First-principles data

With r2SCAN, we obtain for O substituting for N in UN2 (Fm-3m) (1 in 32) (remark: doubtful) a substitution energy of -3.1 eV.

Calculations on the (100) PuPt2Si2 surface (P4/nmm) (slab thickness = 4.2 Å) with r2SCAN (remark: not the ground state) yield a magnetic moment of 1.1 μB per atom.

With PBEsol, we obtain for a mercury-for-indium substitution in Y5InGa2 (Fmmm) (1 in every 4 substituted) a DOS within ~0.4 eV of E_F of 1.038 states/eV per atom.

Calculations on MnNi5Ga2 (Fmmm) with PBEsol yield a volume per atom of 11 Å^3/atom.

With HSE06, we obtain for the (100) CsAc2F7 surface (Cmmm) (slab thickness = 7.8 Å) an electron affinity χ of 1.3 eV.

With DD-r²SCANH, we obtain for Ru substituting for Ga in In3GaP4 (Pm) (1 in 4) a calculated largest gap near E_F of 0.475 eV, a calculated E_LUMO − E_HOMO of 0.475 eV, a net spin magnetisation per cell of 1 μ_B and a maximum spin magnetic moment on a single atom of 0.456 μ_B. In the lab, In0.75Ga0.25P (P63mc) shows a band gap of 1.6 eV (nanostructure, 10 K, photoluminescence assigned to band-to-band emission).

With r2SCAN, we obtain for a neutral gallium vacancy (site 2 of 2) in GaAl3As4 (R3m) (relative to the pure elements, supercell of 48 atoms) a defect formation energy of 4.0 eV.

With PBEsol, we obtain for the (010) Ca2MnBiO6 surface (C2/m) (slab thickness = 5.6 Å) (remark: not the ground state) a magnetic moment of 0.2 μB per atom.